DFT results

[r2SCAN] hexagonal Ti5Si3: DOS within ~0.4 eV of EF = 0.640 states/eV per atom
[PBEsol] RhNb (space group P4/mmm, No. 123): DOS within ~0.2 eV of EF = 0.807 states/eV per atom, mean Fermi velocity ⟨vF⟩ = 6.207 10⁵ m/s
[r2SCAN] MnRh3Pt (space group P21/m), (010) surface, 5.7 Å film (remark: not the ground state; doubtful): DOS within ~0.2 eV of EF = 1.058 states/eV per atom, spin polarization near the Fermi level = 26.67 %, largest on-site spin moment = 4.282 Bohr magnetons
[r2SCAN] YScPd (space group P31m), Ta substituting for Sc, 1 in 9: DOS within ~0.4 eV of EF = 0.946 states/eV per atom
[r2SCAN] Ni4Co (10-11) (space group R-3m, No. 166), 6.3 Å film: DOS within ~0.2 eV of EF = 1.036 states/eV per atom, spin polarization near the Fermi level = -71.91 %, largest on-site spin moment = 2.024 Bohr magnetons
[r2SCAN] VGaO3 (space group P63/mmc), (10-10) surface, 8.2 Å film: electron affinity (EA) = 4.28 eV
[PET-OMat-S (machine-learned potential)] HfZrSn (space group P-62m), (10-10) surface, 6.7 Å film: surface energy γ = 1.63 J/m^2
[PBEsol+DMFT] MnB4, (010) film, about 11 Å thick, with Al for the outermost B: calculated bandgap energy = 0.00 eV
[r²SCAN+SOC] ZnZr6Sb2 (10-10) (space group P-62m, No. 189), 13.2 Å film (remark: doubtful: it includes the strain energy of another functional's geometry): surface energy γ = 1.68 J/m^2
[LDA] SbAsAg2Se4 (space group P2/m): DOS within ~0.4 eV of EF = 0.200 states/eV per atom
[PBEsol] AlCuF6 (space group R-3, No. 148): lowest optical-branch frequency at the BZ center (negative for an imaginary mode) = 157.0 1/cm
[HSE06] Nb2CuO6 (100) (space group P-1, No. 2), 3.6 Å film (remark: not the ground state): electron affinity (EA) = 4.26 eV
[r2SCAN] BiRuO4 (space group Cmcm, No. 63): DOS within ~0.4 eV of EF = 0.393 states/eV per atom, spin polarization near the Fermi level = 40.77 %, largest on-site spin moment = 0.667 Bohr magnetons
[r2SCAN] Co2C (space group Pnnm, No. 58): mean atomic volume = 8.9 A^3/atom; vs expt.: volume = 9.38 Å³/atom (diffraction)
[PBEsol] GaAu2Zr (110) (space group Fm-3m, No. 225), 9.3 Å film: vacuum work function = 4.71 eV
[r2SCAN] La3AgAl3Ge2 (space group P31m), neutral Ge vacancy, 27-atom cell, from the pure elements: energy of formation = 1.88 eV
[MS2] cubic RuSrO3: mean atomic volume = 12.2 A^3/atom; vs expt.: RuSrO3 (Pnma): volume = 12.08 Å³/atom (diffraction)
[PBEsol] GdV2O4 (space group I41/amd), Ta substituting for Gd, 1 in 4 (remark: not the ground state): DOS within ~0.4 eV of EF = 0.556 states/eV per atom, spin polarization near the Fermi level = 32.27 %, M_tot per cell = 34.9 Bohr magnetons, largest on-site spin moment = 6.816 Bohr magnetons
[r2SCAN] BiAu2In (space group Pm, No. 6), neutral point defect Au_i, 24-atom cell: largest displacement of a host atom = 0.993 Å
[r2SCAN] WIr7 (space group Fm-3m), neutral W-on-Ir antisite (next to 12 Ir), 32-atom cell: DOS within ~0.4 eV of EF = 0.714 states/eV per atom
[r²SCAN+D3(BJ)] 4H-NbSe2, point defect Si_Se (site 4 of 4), 12.5% Si: average nearest-neighbor distance at the 3-coordinate dopant site = 2.519 Å
[optB88-vdW] Al10MoW (space group P312, No. 149), point defect Sn_Al (site 1 of 5), 1 in 30: DOS within ~0.4 eV of EF = 0.208 states/eV per atom
[N12] RhAg2SrF8 (space group P2/m, No. 10), neutral point defect V_Ag, 36-atom cell, from the pure elements (remark: doubtful: it includes the strain energy of another functional's geometry): energy of formation = 1.23 eV
[HSE06] MgNi4P2 (space group R-3m): calculated bandgap energy = 0.00 eV
[PBEsol+DMFT] CrIr2Rh (space group I-4m2), (100) surface, 5.6 Å film: largest lasting magnetic moment of any d shell in the paramagnetic regime = 3.985 Bohr magnetons, largest instantaneous d-shell magnetic moment = 4.140 Bohr magnetons
[PBEsol] Ni3CoLa4O10 (space group P-1, No. 2): ΔEf = -2.26 eV atom⁻¹
[r²SCAN+SOC] Sn2Ir (space group Fm-3m, No. 225): DOS within ~0.4 eV of EF = 0.396 states/eV per atom
[rVV10] V2WNbS8 (space group P3m1, No. 156), neutral point defect v_S (site 6 of 8), 36-atom cell: DOS within ~0.4 eV of EF = 0.470 states/eV per atom, spin polarization near the Fermi level = -6.24 %, M_tot per cell = 4.434 Bohr magnetons, largest on-site spin moment = 0.824 Bohr magnetons
[r2SCAN] Nb3Co2Cu (space group P4/mmm): lattice parameter a = 2.749 Å, lattice parameter c = 11.26 Å, calculated density = 8.984 g cm⁻³, mean nearest-neighbor separation = 2.661 Å, mean separation ⟨d⟩ between niobium and its 12 closest neighbors = 2.718 Å
[PBEsol] NiIr4Y5 (space group P4/mmm, No. 123): ΔEf = -0.67 eV atom⁻¹
[HSE06@PBE] AlGa2P3 (100) (space group C2, No. 5), 5.8 Å film: electron affinity (EA) = 4.73 eV
[r2SCAN] RhRu3 (100) (space group Imm2, No. 44), 5.4 Å film: surface energy γ = 3.35 J/m^2